DFT results

Task: estimate the DD-r2SCANH with spin-orbit coupling result for delafossite CuGaO$_2$ (space group R-3m, no. 166).
Answer: theoretical band gap 2.91 eV
Experiment gives it a band gap of 2.55 eV (powder, optical absorption).

Q: What does r2SCAN+U give for triclinic Ca$_8$La$_8$MnFe$_8$Sn$_7$O$_{48}$ (space group P1, no. 1)?
A: The shear modulus is 82 GPa and the Young's modulus is 213 GPa.

Task: estimate the r2SCAN result for Sc2Ir12Ge7 (space group P-6).
Answer: formation energy -0.44 eV per atom

Q: What does r2SCAN give for cubic AcIr$_2$ (space group Fd-3m, no. 227)?
A: The bulk modulus is 172 GPa.

Task: estimate the r2SCAN result for the (210) surface of Cr2Ir (space group Fd-3m) (no spin).
Answer: work function 4.41 eV

Q: What does r2SCAN give for orthorhombic TlGeS$_2$ (space group Pnma, no. 62)?
A: The volume is 26.7 Å³ per atom.
Experiment gives it a volume of 25.56 Å³/atom (diffraction).

Task: estimate the the study of doping limits (r2SCAN, against HSE06's band edges) result for rhombohedral Sc$_3$InS$_6$ (space group R3, no. 146).
Answer: n-type doping limit below the conduction-band bottom 0.10 eV and p-type doping limit above the valence-band top 0.70 eV

Task: estimate the r2SCAN+rVV10 result for tetragonal Li$_2$NiOF$_2$ (space group I4/mmm, no. 139).
Answer: largest atomic moment 1.60 μB, magnetisation 0.00 T and lead of parallel spins over the best other order -134 meV per magnetic atom

Task: estimate the r2SCAN result for interstitial O in Co2MnSn (space group Fm-3m).
Answer: volume that one added O atom takes up 15.5 Å³ and change of the cell's net moment with one O atom added 3.01 μB

Task: estimate the r2SCAN result for the rhombohedral Ti$_3$PtN(10-14) surface (space group R-3c, no. 167).
Answer: work function 2.83 eV

Q: What does r2SCANh give for orthorhombic Ru$_2$Sn (space group Pnma, no. 62)?
A: The density is 11.48 g/cm³ and the energy above competing phases is 227 meV/atom.

Task: estimate the r2SCAN result for orthorhombic Sc$_3$HfTa$_2$N$_6$ (space group Cmcm, no. 63).
Answer: volume 10.9 Å³ per atom

Q: What does r2SCAN+rVV10 give for FeTiTe (space group F-43m) (remark: no self-trapped carrier was found)?
A: The hole self-trapping energy is 0.00 eV.

Task: estimate the HSEsol result for monoclinic Cs$_{16}$LiCu$_{15}$Se$_{16}$ (space group C2/m, no. 12).
Answer: formation energy -0.84 eV per atom

Task: estimate the HSE06 result for cubic MnGe$_{53}$ (space group F-43m, no. 216).
Answer: theoretical band gap 0.00 eV

Task: estimate the r2SCAN+U result for interstitial Na in La18Ni12O41 (space group Cm) (remark: may include the filling of a band).
Answer: binding energy of one added Na atom -0.82 eV and voltage for one added Na atom -0.82 V

Task: estimate the G0W0@r2SCAN, before the exciton result for cubic CdZn$_3$Se$_4$ (space group P-43m, no. 215).
Answer: theoretical band gap by G0W0, before the exciton 2.42 eV

Task: estimate the r2SCAN result for Mg4PdGa3 (space group Pmm2).
Answer: magnetic moment 0.00 μB per atom

Q: What does r2SCAN+rVV10 give for NaCl-type SnSe?
A: The volume is 26.8 Å³ per atom.
When it is measured, the volume is 27.27 Å³/atom (diffraction).

Task: estimate the r2SCAN result for the orthorhombic Hf$_3$SnN(010) surface (space group Cmcm, no. 63).
Answer: surface energy 1.66 J/m²

Q: What does r2SCAN+U, without spin-orbit coupling, over all directions give for monoclinic NiSiO$_3$ (space group C2/c, no. 15) (remark: or more)?
A: The electron effective mass is 50.00 electron masses.

Q: What does r2SCAN+rVV10 give for MgS (space group F-43m)?
A: The density-of-states mass of the electrons is 0.30 mₑ, the density-of-states mass of the holes is 6.18 mₑ, the electrons' least distance to the next band, among the states near their edge is 4.29 eV, the electron mass in the lightest direction is 0.29 mₑ, the electron mass in the heaviest direction is 0.29 mₑ and the distance from the electrons' edge to the other spin's is 0.00 eV.

Q: What does r2SCAN+rVV10 give for interstitial S in RbIr2Sb2 (space group I4/mmm)?
A: The binding energy of one added S atom is 0.34 eV, the volume that one added S atom takes up is 35.9 Å³ and the change of the cell's net moment with one S atom added is 0.00 μB.

Q: What does r2SCAN+rVV10 give for the hexagonal Sc$_3$Bi$_2$Se(10-13) surface (space group P6$_3$/mmc, no. 194)?
A: The surface energy is 1.01 J/m².

Q: What does PBEsol give for monoclinic Ba$_5$SrO$_6$ (space group C2/m, no. 12)?
A: The static permittivity that screens a point charge is 77.3.

Q: What does r2SCAN give for rhombohedral Ba$_3$Cr$_2$S$_6$ (space group R-3c, no. 167)?
A: The volume is 23.8 Å³ per atom.

Q: What does r2SCAN give for the A-site-ordered perovskite CaCu$_3$V$_4$O$_{12}$(211) surface?
A: The surface energy is 0.99 J/m².

Q: What does r2SCAN give for cubic Sr$_2$AuSb (space group Fm-3m, no. 225)?
A: The magnetic moment is 0.00 μB per atom.

Q: What does r2SCAN give for tetragonal SrO$_2$ (space group I4/mmm, no. 139)?
A: The theoretical band gap is 3.48 eV.

Task: estimate the r2SCAN+rVV10, against HSE06's band edges result for Co on In's site in AgMg2InTe4 (space group I-42m).
Answer: defect's acceptor level, above the valence-band top 0.53 eV, defect's deepest level, from the nearer band edge 0.53 eV, peak of the defect's emission 1.39 eV and defect's classical barrier to capture 3.68 eV

Task: estimate the r2SCAN result for anti-CdI2-type Ti$_2$O (space group P-3m1, no. 164) (non-spin-polarized).
Answer: formation energy -1.98 eV per atom

Q: What does HSE06 give for trigonal LaFeTeO$_6$ (space group P312, no. 149)?
A: The theoretical band gap is 3.78 eV.